DFT results

Bi₂ZnB₂O₇ in Pba2 was studied in r²SCAN, where its unit-cell parameter a equals 10.838 Å, its unit-cell edge length b equals 11.012 Å and its unit-cell parameter c equals 4.907 Å. Experiment gives Bi2ZnB2O7 (Pba2) a = 10.823, b = 11.016, c = 4.884 Å (293 K, diffraction, on the paper's own axes).
Within revTPSS, pyrope (Mg₃Al₂Si₃O₁₂) is found to have a formation energy per atom of -2.92 eV/atom. Measurements on it find a formation enthalpy of -6282.1 kJ/mol (pyrope, 298 K).
Within vdW-DF2, double perovskite Sr₂CaWO₆ in P2₁/c is found to have a formation energy per atom of -3.20 eV/atom.
NbI₅ in P-1 was studied in r²SCAN0, where its unit-cell parameter a equals 7.272 Å, its unit-cell edge length b equals 7.860 Å, its unit-cell parameter c equals 10.589 Å, its unit-cell parameter α equals 109.28 degrees, its β angle equals 91.23 degrees and its lattice angle γ equals 115.93 degrees. Measurements on NbI5 (P-1) find a = 7.591, b = 10.322, c = 6.977 Å (X-ray diffraction, on the paper's own axes).
YNiSi₃ in Cmmm was studied in MS2, where its formation energy per atom equals -0.59 eV/atom.
zinc blende ZnS in F-43m was studied in PET-OMat, Reuss's bound at 300 K, on a structure that the potential relaxed and DFT didn't, where its B_0 equals 67 GPa. In the lab, it shows a bulk modulus of 76.6 GPa (β).
anosovite-type Ta₃N₅ was studied in LDA, where its unit-cell parameter a equals 3.852 Å, its unit-cell edge length b equals 10.156 Å and its unit-cell parameter c equals 10.173 Å. As measured, it has a = 3.886, b = 10.212, c = 10.262 Å (diffraction, on the paper's own axes).
Within vdW-DF3-opt2, calcite CaCO₃ in R-3c is found to have a mean atomic volume of 12.2 Å³/atom. In the lab, it shows a volume of 12.25 Å³/atom (297 K, diffraction).